Simulation summary

formula & space group & system & functional & remark & result & lab value \\
\hline
titanium monosulphide & P6$_{3}$/mmc, no. 194 & -2.4% biaxial strain in the (10-10) plane, other dimensions held & r²SCAN & - & lowest optical-branch frequency at the BZ center (negative for an imaginary mode) 264.4 cm^-1 & - \\
Ag$_{4}$CuAu$_{3}$Sb$_{4}$ & I-42m, no. 121 & - & HISS & - & V/N 20.7 A^3/atom & - \\
AlB2-type hafnium diboride & P6/mmm, no. 191 & +1% uniaxial strain along [1-100] & rSCAN & - & V/N 9.9 A^3/atom & unstrained HfB2 (P6/mmm): volume = 9.90 Å³/atom (diffraction) \\
Cs$_{4}$KCuO$_{2}$Te & P4/mmm, no. 123 & - & LDA & doubtful: it includes the strain energy of another functional's geometry & formation energy per atom -1.19 eV atom⁻¹ & - \\
LaYRu$_{2}$Co$_{2}$B$_{4}$ & C222, no. 21 & - & HSE06 & - & mean density of states in a window of roughly ±0.2 eV centred on E$_{F}$ 0.104 states/eV per atom & - \\
CoIrSi$_{4}$ & R-3m, no. 166 & - & PBEsol & - & C$_{33}$ 258.9 GPa; C$_{44}$ 55.46 GPa; polarization-averaged intraband plasma energy 5.707 eV; intraband plasma frequency ω$_{p}$ (E ∥ ab) 6.303 eV; c-axis unscreened plasma energy 4.272 eV; (ρλ)_avg over directions 11.29 10⁻¹⁶ Ω m² & - \\
Sr$_{2}$AuCoSi$_{2}$ & P-4m2, no. 115 & - & r²SCAN & not the ground state & magnetic moment 0.23 μB per atom & - \\
KSrCO$_{3}$F & P-6m2, no. 187 & - & HSE06 & - & calculated minimum direct energy gap 6.062 eV & optical gap = 6.36 eV (single crystal, UV transmission cut-off wavelength) \\
Mg$_{2}$HgPb & Fm-3m, no. 225 & - & PET-MAD-S 1.6 (machine-learned potential) & - & lowest optical-branch frequency at the BZ center (negative for an imaginary mode) 49.35 cm^-1 & - \\
MnFe$_{2}$Pt$_{3}$ & P2/m, no. 10 & - & PET-OMat-S (machine-learned potential) & not the ground state & lowest optical-branch frequency at the BZ center (negative for an imaginary mode) 57.54 cm^-1 & - \\
KMg4Sb3 & R-3m & - & LDA & - & lowest optical-branch frequency at the BZ center (negative for an imaginary mode) 50.85 cm^-1 & - \\
Ba$_{3}$SrTa$_{2}$Se$_{9}$ & P-3m1, no. 164 & - & DD-r2SCANH & - & calculated minimum direct energy gap 1.060 eV & - \\
IrNi$_{2}$Ag & R-3m, no. 166 & - & PBEsol & - & lowest optical-branch frequency at the BZ center (negative for an imaginary mode) 66.92 cm^-1 & - \\
Mg$_{3}$HgS$_{3}$Te & Pmm2, no. 25 & - & PBEsol & doubtful & directionally averaged hole effective mass (harmonic mean) 0.489 mₑ & - \\
YScCuAg & F-43m, no. 216 & - & LDA & - & V/N 19.1 A^3/atom & - \\
K$_{2}$CdSnS$_{4}$ & I-4, no. 82 & at 1 GPa & optB88-vdW & - & V/N 27.7 A^3/atom & - \\